First-principles data

At the DFT-r2SCAN level, LiCuAl10O16 (P2/m) shows a formation energy from the elements of -3.1 eV/atom.

According to DFT (LDA), La$_{5}$Y$_{3}$O$_{8}$H$_{8}$ (P-4m2) (remark: doubtful: it includes the strain energy of another functional's geometry) has a formation energy from the elements of -2.5 eV/atom.

According to LDA+SOC, a sheet of SrHfTe6 (Amm2) (1 layer) (remark: doubtful: it includes the strain energy of another functional's geometry) has a formation energy from the elements of -0.6 eV/atom.

According to SevenNet-0 (machine-learned potential), Co$_{2}$Cu (P-3m1) has a formation energy from the elements of 0.1 eV/atom.

At the PET-OMAD-S (machine-learned potential) level, Li$_{2}$AgP (P6$_{3}$/mmc) shows a formation energy from the elements of -0.5 eV/atom.

According to DFT-PBEsol, TiIrO$_{4}$ (Cmmm) has a formation energy from the elements of -2.0 eV/atom.

According to DFT-PBEsol, La2PtAuAl6 (Cm) has a formation energy from the elements of -0.8 eV/atom.

In experiments on MoTe2 (P21/m), the formation enthalpy is -84 kJ/mol, or -0.2902 eV/atom (powder, 298.15 K, quoted from O'Hare and Hope). According to DFT (LDA), MoTe$_{2}$ (P2$_{1}$/m) (remark: doubtful: it includes the strain energy of another functional's geometry) has a formation energy from the elements of -0.3 eV/atom.

Experiment gives CdTe (F-43m) a formation enthalpy of -23.5 kcal/mol (298 K). At the DFT-PBEsol level, hexagonal CdTe shows a formation energy from the elements of -0.4 eV/atom.

According to DFT-PBEsol, CdZn$_{2}$Se$_{3}$ (P6$_{3}$mc) has a formation energy from the elements of -0.6 eV/atom.

In the lab, SiO2 (α) shows a formation enthalpy of -3.146 eV/atom (single crystal, 298.15 K, calorimetry). At the MACE-MPA-0 (machine-learned potential) level, moganite (SiO2) (C2/c) shows a formation energy from the elements of -3.0 eV/atom.

At the DFT-PBE level, ordered W$_{0.25}$Mo$_{0.75}$N (P-6m2) (remark: doubtful: it includes the strain energy of another functional's geometry) shows a formation energy from the elements of -0.4 eV/atom.

According to DFT-r2SCAN, RbKSe$_{3}$ (Cm) (remark: doubtful: it includes the strain energy of another functional's geometry) has a formation energy from the elements of -0.9 eV/atom.

At the DFT (LDA) level, ordered W$_{0.5}$Mo$_{0.5}$Te$_{2}$ (Pmn2$_{1}$) (remark: doubtful: it includes the strain energy of another functional's geometry) shows a formation energy from the elements of -0.1 eV/atom.

According to DFT (LDA), NbMoCr2N2 (P4mm) (remark: doubtful: it includes the strain energy of another functional's geometry) has a formation energy from the elements of -0.9 eV/atom.

At the DFT-r2SCAN level, LiCaP (P-62m) (remark: doubtful: it includes the strain energy of another functional's geometry) shows a formation energy from the elements of -1.2 eV/atom.

According to DFT-PBE, Sn$_{2}$GeSeTe$_{2}$ (P3m1) has a formation energy from the elements of -0.3 eV/atom.

Experimentally, TiH2 (Fm-3m) has a formation enthalpy of -144 kJ/mol (cubic, 298 K). According to DFT (LDA), cubic TiH$_{2}$ (remark: doubtful: it includes the strain energy of another functional's geometry) has a formation energy from the elements of -0.7 eV/atom.

Experiment gives AlCu (η2, C2/m) a formation enthalpy of -39.9 kJ/mol, or -0.207 eV/atom. At the MACE-MPA-0 (machine-learned potential) level, AlCu (C2/m) shows a formation energy from the elements of -0.1 eV/atom.

According to SevenNet-0 (machine-learned potential), MgZnGaAl$_{3}$O$_{8}$ (R3m) has a formation energy from the elements of -2.6 eV/atom.

At the DFT-PBEsol level, CrMoO$_{6}$ (Pmc2$_{1}$) shows a formation energy from the elements of -1.8 eV/atom.

At the PBE+D3(BJ) level, Mo$_{3}$VS$_{8}$ (Pmm2) shows a formation energy from the elements of -1.0 eV/atom.

According to SevenNet-0 (machine-learned potential), L11 NiCu (R-3m) has a formation energy from the elements of 0.0 eV/atom.

According to PET-MAD-S 1.6 (machine-learned potential), AgAl (P-6m2) has a formation energy from the elements of 0.0 eV/atom.

According to MACE-MPA-0 (machine-learned potential), CoAgCu$_{2}$ (Pmm2) has a formation energy from the elements of 0.3 eV/atom.

According to DFT (LDA), a free-standing 2D crystal of TaAsBr (R3m) (1L nanosheet) (remark: doubtful: it includes the strain energy of another functional's geometry) has a formation energy from the elements of -0.4 eV/atom.

According to SevenNet-l3i5 (machine-learned potential), Sc$_{4}$In$_{2}$AlGa$_{3}$N$_{10}$ (Cm) has a formation energy from the elements of -0.8 eV/atom.

At the DFT (LDA) level, AlGaO$_{3}$ (R3c) (remark: doubtful: it includes the strain energy of another functional's geometry) shows a formation energy from the elements of -2.8 eV/atom.

Experiment gives SrH4O3 (Pmc21) a formation enthalpy of -302.3 kcal/mol (298 K). According to MACE-MPA-0+D3(BJ) (machine-learned potential), SrH$_{4}$O$_{3}$ (Pmc2$_{1}$) has a formation energy from the elements of -1.8 eV/atom.

According to DFT-PBEsol, Fe$_{2}$CoNi (P4/mmm) has a formation energy from the elements of 0.0 eV/atom.

According to SCAN, CuInSn$_{2}$O$_{6}$ (R3) (remark: doubtful: it includes the strain energy of another functional's geometry) has a formation energy from the elements of -1.6 eV/atom.

At the PET-MAD-S 1.6 (machine-learned potential) level, ordered Ge$_{0.375}$Sn$_{0.375}$Si$_{0.25}$ (Cm) shows a formation energy from the elements of 0.2 eV/atom.